[r2SCAN+rVV10] rutile FeF2 (#136): average volume per atom = 12 Å3/atom; vs experiment: volume = 12.17 Å³/atom (diffraction)
[AM05] hexagonal Ti5Si3: μ_spin(Ti) = 0.00 μ_B
[LDA] Cs2ZnGe3S8 (P21/c): a-axis length = 7.120 angstrom, lattice constant b = 16.661 angstrom, lattice parameter c = 14.255 angstrom, ∠(a, c) = 123.33 degrees
[optB86b-vdW] hexagonal close-packed Zr: elastic stiffness c33 = 170 GPa, elastic stiffness c44 = 23.3 GPa, elastic stiffness c66 = 39.7 GPa; vs experiment: C33 = 164.8 GPa (single crystal, ultrasonic), C44 = 32.1 GPa (α, single crystal), C66 = 35.3 GPa (α, single crystal, 298 K)
[r2SCAN] wurtzite-stannite Cu2CdSiS4: average volume per atom = 19 Å3/atom; vs experiment: volume = 19.24 Å³/atom (diffraction)
[BEEF-vdW] ZnSb2O6 (#136): formation energy from the elements = -1.4 eV atom⁻¹
[revPBE] monoclinic Ga2S3 (#9) (remark: the highest polar mode's): TO phonon wavenumber at the Brillouin zone centre = 379 cm-1; vs experiment: Ga2S3 (γ, F-43m): zone-centre TO phonon = 9.45 THz (298 K, infrared reflectivity)
[HSE06+D3] Ba2YCu4O8 (Cmmm): formation energy from the elements = -1.8 eV atom⁻¹
[rev-vdW-DF2] rhombohedral Sb (#166): bulk modulus = 38 GPa; vs experiment: bulk modulus = 38.3 GPa (298 K, isothermal)
[AM05] cubic KCoF3: bulk modulus = 78 GPa; vs experiment: bulk modulus = 79 GPa (from the measured elastic constants of Rousseau et al. 1974)
[r2SCAN] BaCuTeF (#129): average volume per atom = 23 Å3/atom
[revPBE] cubic perovskite SrTiO3 (remark: the highest polar mode's): TO phonon wavenumber at the Brillouin zone centre = 495 cm-1